{"formula": "InScSe3", "sg": "P63/mmc, #194", "case": "(11-20) surface plane, 4.3 Å thick film", "xc": "DFT-PBEsol", "ionization energy [eV]": 5.68}
{"formula": "GaSe", "sg": "P-6m2, #187", "case": "2D sheet, 1 monolayer", "xc": "PBE+D3(BJ)", "ionization energy [eV]": 5.86, "experiment": "GaSe (P-6m2): ionisation energy 5.4 eV (ultraviolet photoemission in ultrahigh vacuum)"}
{"formula": "CaGaGeH", "sg": "P3m1, #156", "case": "(11-20) surface plane, 4.2 Å thick film", "xc": "PBE0@PBE", "ionization energy [eV]": 4.50}
{"formula": "InAlPSb", "sg": "R3m, #160", "case": "(11-20) surface plane, 6.3 Å thick film", "xc": "RPBE", "ionization energy [eV]": 4.72}
{"formula": "CdMnTe2", "sg": "Pmn21, #31", "case": "(100) surface plane, 6.9 Å thick film", "xc": "DFT-PBE", "remark": "not the ground state", "ionization energy [eV]": 4.81}
{"formula": "Na5Cl3Br2", "sg": "C2/m, #12", "case": "(100) surface plane, 9.1 Å thick film", "xc": "DFT-r2SCAN", "ionization energy [eV]": 6.70}
{"formula": "HfZrO4", "sg": "Pmmn", "case": "(010) surface, 3.5 Å film", "xc": "DFT (LDA)", "ionization energy [eV]": 6.33}
{"formula": "Zn3SSe2", "sg": "P3m1, #156", "case": "(11-20) surface plane, 4.0 Å thick film", "xc": "HSE06@PBE", "ionization energy [eV]": 6.69}
{"formula": "BiSb5Se9", "case": "2D sheet", "xc": "optB88-vdW", "ionization energy [eV]": 5.75}
{"formula": "GaAlN2", "sg": "P3m1", "case": "(11-20) surface, 9.5 Å film", "xc": "HSE06@PBE", "ionization energy [eV]": 6.70}
{"formula": "In3NAs2", "sg": "Imm2, #44", "case": "(100) surface plane, 4.0 Å thick film", "xc": "DFT-PBEsol", "ionization energy [eV]": 5.28}
{"formula": "K2Se3", "sg": "Cmc21", "case": "(110) surface, 6.0 Å film", "xc": "WC", "ionization energy [eV]": 4.23}
{"formula": "BaMg2P2", "sg": "P-3m1, #164", "case": "(11-20) surface plane, 8.8 Å thick film", "xc": "DFT-PBE", "ionization energy [eV]": 4.04}
{"formula": "antifluorite Li2Te", "sg": "Fm-3m", "case": "(111) surface, 11.2 Å film", "xc": "HSE06@PBE", "ionization energy [eV]": 4.97}
{"formula": "RbK5Cl6", "sg": "C2/m, #12", "case": "(010) surface plane, 6.7 Å thick film", "xc": "DFT-PBEsol", "ionization energy [eV]": 5.68}
{"formula": "Si2AsP", "case": "2D sheet", "xc": "HSE03", "remark": "doubtful", "ionization energy [eV]": 6.03}
{"formula": "BiSbS3", "sg": "R3m, #160", "case": "2D sheet, N = 3 layers", "xc": "DFT-HSE06", "remark": "doubtful", "ionization energy [eV]": 5.93}
{"formula": "Sc2Ge2S5", "sg": "P-3m1, #164", "case": "2D sheet, N = 2 layers", "xc": "LAK", "ionization energy [eV]": 6.16}
{"formula": "monoclinic CaC2-II", "case": "(010) surface plane, 6.1 Å thick film", "xc": "DFT (LDA)", "ionization energy [eV]": 4.90}
{"formula": "Cd2AsCl", "sg": "P3m1, #156", "case": "(11-20) surface plane, 6.6 Å thick film", "xc": "DFT-HSE06", "ionization energy [eV]": 5.65}
{"formula": "Si2CGe", "sg": "Pmn21", "case": "(100) surface, 6.5 Å film", "xc": "DFT-PBE", "ionization energy [eV]": 5.05}
{"formula": "CdHgZnSe3", "sg": "P3m1, #156", "case": "(11-20) surface plane, 10.5 Å thick film", "xc": "DFT-PBEsol", "ionization energy [eV]": 5.52}
{"formula": "Bi2Sb2Se3Te3", "sg": "Cm", "case": "(010) surface, 4.2 Å film", "xc": "DFT-PBE", "ionization energy [eV]": 5.15}
{"formula": "Sn3GeSe4", "sg": "Cm, #8", "case": "2D sheet, 1 monolayer", "xc": "r2SCAN+rVV10", "remark": "doubtful", "ionization energy [eV]": 4.28}